Simulation summary

DFT-r2SCAN predicts that MgCu2O4 [I4_1/a, No. 88] has a volume of 9.6 Å³/atom.
DFT-HSE06 gives VPt [P4/mmm] (+1.5% biaxial strain in the (100) plane) a volume of 14.2 Å³/atom. Experimentally, unstrained VPt (P4/mmm) has a volume of 14.08 Å³/atom (diffraction).
DFT-PBEsol gives Ca2AuCuP2 [P-6m2, No. 187] (+0.5% isotropic strain within the (10-10) plane) a volume of 19.3 Å³/atom.
DFT-PBEsol predicts that BaMgAu2Zn2 [C2/m, No. 12] has a volume of 21.9 Å³/atom.
DFT-r2SCAN predicts that CsRb2PF6 [R3, No. 146] has a volume of 20.7 Å³/atom.
OFR2 predicts that EuGe2-type barium disilicide (ε_[0001] = -2.4%, uniaxial) has a volume of 24.6 Å³/atom. In experiments on unstrained BaSi2 (P-3m1), the volume is 25.20 Å³/atom (diffraction).
r2SCAN+SOC predicts that MgHfZrPd [P4mm, No. 99] has a volume of 19.9 Å³/atom.
HSE12s predicts that La2Pd2PBiO2 [P4mm] (at 10 GPa) has a volume of 17.7 Å³/atom.